Within revPBE0, SrCa5SeTe5 (Cm) is found to have a calculated band gap of 3.09 eV.

A thin (100)-oriented layer of Au6AgIn2 (thickness of about 9 Å, with substitution of the outermost In by Cu) was studied in r2SCAN meta-GGA, where its density of states within about 0.2 eV of the Fermi level equals 0.286 states/eV per atom.

the LaSc5Al4(101) surface (P4/mmm) (13.2-Å-thick slab) was studied in PET-OMAD-S (machine-learned potential), where its surface energy equals 1.33 J/m².

Within r2SCAN meta-GGA, a neutral vacant ruthenium site (Va_{Ru}) in MgRuIrSn (F-43m) (32 atoms per supercell) is found to have a density of states within about 0.4 eV of the Fermi level of 0.445 states/eV per atom.

A neutral vacant oxygen site (Va_{O}) (site 5 of 8) in Ti3SiO8 (Pm) (vs. pure elements, 24 atoms/cell) was studied in r2SCAN meta-GGA (remark: doubtful: it includes the strain energy of another functional's geometry), where its formation energy equals 5.58 eV.

the Ca3Ga4Si2(001) surface (C2/m) (16.5-Å-thick slab) was studied in HSE06 hybrid DFT, where its work function equals 3.78 eV.

Within HSE06 hybrid DFT, the (110) surface of AgAsO3 (C2/m) (8.2 Å film) (remark: doubtful: it includes the strain energy of another functional's geometry) is found to have a surface energy of 0.43 J/m².

the Fe6PdNi5(010) surface (Cmmm) (10.6-Å-thick slab) was studied in MACE-MPA-0 (machine-learned potential), where its surface energy equals 2.49 J/m².

anatase titanium dioxide (I4_1/amd) was studied in HSE06 hybrid DFT, where its calculated band gap equals 3.71 eV. In experiments on TiO2 (I41/amd), the band gap is 3.23 eV (anatase).

Within DFT (PBEsol), BiAsSe (Pnma) is found to have a formation energy of -0.15 eV per atom.

Sn3Ge5 (P-4m2) was studied in r2SCAN meta-GGA, where its lattice constant a equals 4.255 Å and its lattice constant c equals 12.05 Å.

A neutral germanium-on-gold antisite defect (Ge_{Au}) (next to 6 Sb) in Au4GeSb3 (Pm-3m) (32 atoms per supercell) was studied in HSE06 hybrid DFT (remark: doubtful), where its density of states within about 0.4 eV of the Fermi level equals 0.415 states/eV per atom.

Within PET-OMat-S (machine-learned potential), MgCuZn2Se4 (I-42m) is found to have a formation energy of -0.64 eV per atom.

Within HSE06 hybrid DFT, the TiPdSi(10-10) surface (P-62m) (3.7-Å-thick slab) is found to have a calculated band gap of 0.00 eV.

The (101) surface of YMn2Ga4 (I4/mmm) (4.0 Å film) was studied in r2SCAN meta-GGA, where its work function equals 4.59 eV.

Within r2SCAN meta-GGA, a bromine-on-sulfur substitution (Br_{S}) (3-fold site) in Ti4GaS8 (F-43m) (x_Br = 12.5%) is found to have a lattice constant a of 9.993 Å, a mean distance from the doped site to its 3 nearest neighbours of 2.571 Å and a change in volume per atom of 0.722 %.

Mg6SeS2Te3 (P31m) was studied in HSE06 hybrid DFT, where its calculated band gap equals 2.45 eV.

MgZrRhIn (F-43m) was studied in sX-LDA, where its electron effective mass equals 0.48 electron masses.

Within r2SCAN meta-GGA, Pd substituting for Sn in L12 Pt3Sn (Pm-3m) (1 in 8) is found to have a substitution energy of 1.82 eV.

Ir4PtAl5 (P4/mmm) was studied in r2SCAN meta-GGA, where its lattice constant a equals 2.937 Å, its lattice constant c equals 15.83 Å, its density equals 13.37 g/cm³, its mean distance to the nearest neighbour equals 2.599 Å and its shortest distance between two atoms equals 2.580 Å.

Within vdW-DF, CuSiO3 (Pmma) (remark: not the ground state) is found to have a calculated widest gap near the Fermi level of 2.031 eV and a calculated gap between filled and empty levels of 0.294 eV. In the lab, CuSiO3 (dehydrated dioptase, R-3) shows a band gap of 3.52 eV (powder, 300 K, UV-VIS reflectance).

Ti4Mo (P2_1/m) was studied in DFT (PBEsol) (remark: without LO-TO splitting), where its highest zone-center phonon equals 260 cm⁻¹.

Within MS-PBEl, the SnTe3(110) surface (P4/nmm) (9.3-Å-thick slab) (remark: doubtful) is found to have a work function of 4.19 eV.

KZrTe2 (R3m) was studied in r2SCAN meta-GGA, where its formation energy equals -1.16 eV per atom.